First-principles data

According to HSE06, a neutral Hf vacancy in a sheet of Hf2ZrS2Se4 (27-atom cell) (remark: doubtful: the cell, or its vacuum, may be too small for this result) has a valence band maximum below the vacuum level of 6.55 eV. According to rMS-RPBEl, the (100) surface of Li4OBr2 (I4/mmm) (3.9 Å film) has a valence band maximum below the vacuum level of 5.58 eV. At the r2SCAN level, the (100) surface of KHS (Cmcm) (9.3 Å film) shows a valence band maximum below the vacuum level of 4.76 eV. At the HSE12 level, a 2D form of SiTe₂ (silicon ditelluride) shows a valence band maximum below the vacuum level of 5.86 eV. According to r2SCAN+D3(BJ)-ATM, a 2D form of BiSeBr (bismuth selenide bromide) (remark: doubtful) has a valence band maximum below the vacuum level of 6.43 eV. According to PBEsol, the (11-20) surface of Ca₂SnTe₃ (calcium tin telluride) (P-3m1) (13.4 Å thick film) has a valence band maximum below the vacuum level of 4.25 eV. At the PBEsol level, Al substituting for Ga (next to 1 Ga, 1 S and 2 Te) in a sheet of Ga3TeSeS (8.33% Al) (remark: doubtful) shows a valence band maximum below the vacuum level of 5.23 eV. According to PBEsol, the (100) surface of ZrSnO₄ (zirconium tin oxide) (I-4m2) (7.9 Å thick film) has a valence band maximum below the vacuum level of 7.00 eV. According to PBEsol+D3(BJ), the (10-10) surface of Cs₂CaCdI₆ (cesium calcium cadmium iodide) (P-3m1) (21.4 Å thick film) has a valence band maximum below the vacuum level of 5.52 eV. According to N12, the (010) surface of SrZn₂F₆ (strontium zinc fluoride) (C2/m) (4.0 Å thick film) has a valence band maximum below the vacuum level of 8.07 eV. At the HISS level, the (010) surface of Sb₂Se₃ (diantimony triselenide) (P2₁/m) (4.0 Å thick film) shows a valence band maximum below the vacuum level of 6.05 eV. Measurements on Sb2Se3 (orthorhombic, Pbnm setting, Pnma) find an ionisation energy of 5.13 eV ((100) face, XPS valence band edge and secondary electron cut-off). According to HSE06, ordered Hg₀.₂Zn₀.₈S₀.₆Se₀.₄(100) surface (Imm2) (3.9 Å thick film) has a valence band maximum below the vacuum level of 6.33 eV.